Simulation summary

formula; space group; system; method; remark; total magnetic moment per atom [Bohr magnetons per atom]; experiment
MoNbS8TaZr; Pmm2; -; GGA-PBEsol; doubtful: a missing or small moment may come from starting with too little spin, or none; 0.00; -
BaCl6Co2; P-31m; -; TASK; -; 0.67; -
CoIrSnV; F-43m; using the MnIrCoSn cell parameters; r²SCAN; -; 0.75; -
BaCu3O4; Cmmm; -; r²SCAN; doubtful; 0.12; -
Co2CuPd5; I4/mmm; -; GAM; -; 0.70; -
Cd3Y4Fe2; P2/m; spins alternating (010) planes; vdW-DF-cx; -; 0.00; -
Co6Si4V; P-6m2; -; GGA-PBEsol; -; 0.19; -
CuP2U; I4/mmm; ε_biax = +4.5% in the (001) plane; HSE; -; 0.51; unstrained CuP2U (I4/mmm): saturation moment per atom = 0.245 μB (single crystal, magnetisation)